Q: What does r2SCAN meta-GGA give for InAl6N7 (R3m, No. 160) (-0.5% strain applied along the [0001] axis)?
A: The strain energy is 0.365 meV per atom and the uniaxial normal stress (compression negative) is -2.099 GPa.

Q: What does DFT (PBEsol) give for 1T-PdSe2 (P-3m1) (-1% uniaxial strain along [0001])?
A: The computed band gap is 0.00 eV.
As measured, unstrained PdSe2 (Pbca) has a band gap of 0.4 eV (powder, resistivity).